MoO6Sn2 in P4_2/mnm by Boltzmann equation in r2SCAN (remark: without scattering by spins) => ratio of the lattice thermal conductivity in r2SCAN at 300 K in the best direction to that in the worst 1.1, lattice thermal conductivity in r2SCAN at 300 K in the worst direction 15.15 W/(m K), mean lattice thermal conductivity at 300 K by the Boltzmann equation in r2SCAN 16.13 W/(m K)
N2NbY in P6_3/mmc by Boltzmann equation in r2SCAN (remark: without scattering by electrons) => ratio of the lattice thermal conductivity in r2SCAN at 300 K in the best direction to that in the worst 1.64, lattice thermal conductivity in r2SCAN at 300 K in the worst direction 58.78 W/(m K), mean lattice thermal conductivity at 300 K by the Boltzmann equation in r2SCAN 83.78 W/(m K)
S2SeZn3 in Cc by Boltzmann equation in r2SCAN => ratio of the lattice thermal conductivity in r2SCAN at 300 K in the best direction to that in the worst 1.16, lattice thermal conductivity in r2SCAN at 300 K in the worst direction 16.58 W/(m K), mean width of the phonons, as a share of their frequency, in r2SCAN at 300 K 1.5 %, mean lattice thermal conductivity at 300 K by the Boltzmann equation in r2SCAN 17.89 W/(m K)
GdKS4 in P4/nbm by Boltzmann equation in r2SCAN (remark: without scattering by spins) => ratio of the lattice thermal conductivity in r2SCAN at 300 K in the best direction to that in the worst 2.71, lattice thermal conductivity in r2SCAN at 300 K in the worst direction 1.61 W/(m K), mean lattice thermal conductivity at 300 K by the Boltzmann equation in r2SCAN 3.44 W/(m K)
Cd3S2Se in Cc by Boltzmann equation in r2SCAN => ratio of the lattice thermal conductivity in r2SCAN at 300 K in the best direction to that in the worst 1.16, lattice thermal conductivity in r2SCAN at 300 K in the worst direction 6.61 W/(m K), mean width of the phonons, as a share of their frequency, in r2SCAN at 300 K 1.9 %, mean lattice thermal conductivity at 300 K by the Boltzmann equation in r2SCAN 7.14 W/(m K)
FeS14Si2Y6 in P3 by Boltzmann equation in r2SCAN (remark: without scattering by spins) => ratio of the lattice thermal conductivity in r2SCAN at 300 K in the best direction to that in the worst 1.33, lattice thermal conductivity in r2SCAN at 300 K in the worst direction 0.93 W/(m K), mean lattice thermal conductivity at 300 K by the Boltzmann equation in r2SCAN 1.03 W/(m K)
Ba3P4Zn2 in C2/m by Boltzmann equation in r2SCAN (remark: without scattering by electrons) => ratio of the lattice thermal conductivity in r2SCAN at 300 K in the best direction to that in the worst 1.44, lattice thermal conductivity in r2SCAN at 300 K in the worst direction 1.72 W/(m K), mean lattice thermal conductivity at 300 K by the Boltzmann equation in r2SCAN 2.06 W/(m K)
GdScO3 in Pnma by Boltzmann equation in r2SCAN (remark: without scattering by spins) => ratio of the lattice thermal conductivity in r2SCAN at 300 K in the best direction to that in the worst 1.17, lattice thermal conductivity in r2SCAN at 300 K in the worst direction 3.78 W/(m K), mean lattice thermal conductivity at 300 K by the Boltzmann equation in r2SCAN 4.11 W/(m K) [observed: thermal conductivity 3.5 W/(m K) (350 K, 3-omega)]
AgCuHgS4Sn in I-4 by Boltzmann equation in r2SCAN (remark: without scattering by electrons) => ratio of the lattice thermal conductivity in r2SCAN at 300 K in the best direction to that in the worst 1.27, lattice thermal conductivity in r2SCAN at 300 K in the worst direction 0.87 W/(m K), mean lattice thermal conductivity at 300 K by the Boltzmann equation in r2SCAN 1.02 W/(m K)
IrNa4O4 in I4/m by Boltzmann equation in r2SCAN (remark: without scattering by spins) => ratio of the lattice thermal conductivity in r2SCAN at 300 K in the best direction to that in the worst 1.16, lattice thermal conductivity in r2SCAN at 300 K in the worst direction 4.16 W/(m K), mean lattice thermal conductivity at 300 K by the Boltzmann equation in r2SCAN 4.60 W/(m K)
NiV2O6 in P-1 by Boltzmann equation in r2SCAN (remark: without scattering by spins) => ratio of the lattice thermal conductivity in r2SCAN at 300 K in the best direction to that in the worst 1.4, lattice thermal conductivity in r2SCAN at 300 K in the worst direction 5.12 W/(m K), mean lattice thermal conductivity at 300 K by the Boltzmann equation in r2SCAN 6.27 W/(m K)
IrO12Y6 in R-3 by Boltzmann equation in r2SCAN (remark: without scattering by spins) => ratio of the lattice thermal conductivity in r2SCAN at 300 K in the best direction to that in the worst 1.26, lattice thermal conductivity in r2SCAN at 300 K in the worst direction 5.06 W/(m K), mean lattice thermal conductivity at 300 K by the Boltzmann equation in r2SCAN 5.49 W/(m K)
Ce5O12Ti2 in C2/m by Boltzmann equation in r2SCAN (remark: without scattering by electrons or spins; metallic, and in good metals electrons carry most of the heat; the lattice part leaves out scattering by electrons, so may be too high) => ratio of the lattice thermal conductivity in r2SCAN at 300 K in the best direction to that in the worst 1.28, lattice thermal conductivity in r2SCAN at 300 K in the worst direction 4.18 W/(m K), mean lattice thermal conductivity at 300 K by the Boltzmann equation in r2SCAN 4.75 W/(m K)
Al4Gd3O12Sm in Pm by Boltzmann equation in r2SCAN (remark: without scattering by spins) => ratio of the lattice thermal conductivity in r2SCAN at 300 K in the best direction to that in the worst 1.19, lattice thermal conductivity in r2SCAN at 300 K in the worst direction 8.81 W/(m K), mean lattice thermal conductivity at 300 K by the Boltzmann equation in r2SCAN 9.59 W/(m K)
Ca6Al2O in C2/m by Boltzmann equation in r2SCAN (remark: without scattering by electrons or spins; metallic, and in good metals electrons carry most of the heat; the lattice part leaves out scattering by electrons, so may be too high) => ratio of the lattice thermal conductivity in r2SCAN at 300 K in the best direction to that in the worst 1.38, lattice thermal conductivity in r2SCAN at 300 K in the worst direction 1.52 W/(m K), mean lattice thermal conductivity at 300 K by the Boltzmann equation in r2SCAN 1.73 W/(m K)
BaMnO6Te in P312 by Boltzmann equation in r2SCAN (remark: without scattering by spins) => ratio of the lattice thermal conductivity in r2SCAN at 300 K in the best direction to that in the worst 2.02, lattice thermal conductivity in r2SCAN at 300 K in the worst direction 4.84 W/(m K), mean lattice thermal conductivity at 300 K by the Boltzmann equation in r2SCAN 8.14 W/(m K)
MgCoF6 in R-3 by Boltzmann equation in r2SCAN (remark: without scattering by spins) => ratio of the lattice thermal conductivity in r2SCAN at 300 K in the best direction to that in the worst 1.38, lattice thermal conductivity in r2SCAN at 300 K in the worst direction 4.84 W/(m K), mean lattice thermal conductivity at 300 K by the Boltzmann equation in r2SCAN 5.44 W/(m K)
MgCuSb in Pnma by Boltzmann equation in r2SCAN (remark: without scattering by electrons; metallic, and in good metals electrons carry most of the heat; the lattice part leaves out scattering by electrons, so may be too high) => ratio of the lattice thermal conductivity in r2SCAN at 300 K in the best direction to that in the worst 1.17, lattice thermal conductivity in r2SCAN at 300 K in the worst direction 0.68 W/(m K), mean lattice thermal conductivity at 300 K by the Boltzmann equation in r2SCAN 0.74 W/(m K)
Gd5O12Ru2 in C2/m by Boltzmann equation in r2SCAN (remark: without scattering by spins) => ratio of the lattice thermal conductivity in r2SCAN at 300 K in the best direction to that in the worst 1.42, lattice thermal conductivity in r2SCAN at 300 K in the worst direction 8.10 W/(m K), mean lattice thermal conductivity at 300 K by the Boltzmann equation in r2SCAN 9.52 W/(m K)
CrCuHfSe4 in Imma by Boltzmann equation in r2SCAN (remark: without scattering by spins) => ratio of the lattice thermal conductivity in r2SCAN at 300 K in the best direction to that in the worst 1.31, lattice thermal conductivity in r2SCAN at 300 K in the worst direction 3.60 W/(m K), mean lattice thermal conductivity at 300 K by the Boltzmann equation in r2SCAN 4.26 W/(m K)
Ca5FGe3 in I4/mcm by Boltzmann equation in r2SCAN (remark: without scattering by electrons or spins; metallic, and in good metals electrons carry most of the heat; the lattice part leaves out scattering by electrons, so may be too high) => ratio of the lattice thermal conductivity in r2SCAN at 300 K in the best direction to that in the worst 1.07, lattice thermal conductivity in r2SCAN at 300 K in the worst direction 2.29 W/(m K), mean lattice thermal conductivity at 300 K by the Boltzmann equation in r2SCAN 2.40 W/(m K)
MgS5Zn4 in P3m1 by Boltzmann equation in r2SCAN => ratio of the lattice thermal conductivity in r2SCAN at 300 K in the best direction to that in the worst 1.76, lattice thermal conductivity in r2SCAN at 300 K in the worst direction 13.04 W/(m K), mean width of the phonons, as a share of their frequency, in r2SCAN at 300 K 1.7 %, mean lattice thermal conductivity at 300 K by the Boltzmann equation in r2SCAN 19.60 W/(m K)
Cd5HgO6 in C2/m by Boltzmann equation in r2SCAN (remark: without scattering by electrons) => ratio of the lattice thermal conductivity in r2SCAN at 300 K in the best direction to that in the worst 1.07, lattice thermal conductivity in r2SCAN at 300 K in the worst direction 3.93 W/(m K), mean lattice thermal conductivity at 300 K by the Boltzmann equation in r2SCAN 4.04 W/(m K)
IrMnO4 in I4_1md by Boltzmann equation in r2SCAN (remark: without scattering by spins) => ratio of the lattice thermal conductivity in r2SCAN at 300 K in the best direction to that in the worst 1.22, lattice thermal conductivity in r2SCAN at 300 K in the worst direction 43.79 W/(m K), mean lattice thermal conductivity at 300 K by the Boltzmann equation in r2SCAN 47.00 W/(m K)
Cu3PTe2S2 in Pmn21 by Boltzmann equation in r2SCAN (remark: without scattering by electrons) => ratio of the lattice thermal conductivity in r2SCAN at 300 K in the best direction to that in the worst 1.14, lattice thermal conductivity in r2SCAN at 300 K in the worst direction 1.27 W/(m K), mean lattice thermal conductivity at 300 K by the Boltzmann equation in r2SCAN 1.38 W/(m K)
FO7RuTa2 in Cmmm by Boltzmann equation in r2SCAN (remark: without scattering by spins) => ratio of the lattice thermal conductivity in r2SCAN at 300 K in the best direction to that in the worst 1.43, lattice thermal conductivity in r2SCAN at 300 K in the worst direction 12.1 W/(m K), mean lattice thermal conductivity at 300 K by the Boltzmann equation in r2SCAN 14.23 W/(m K)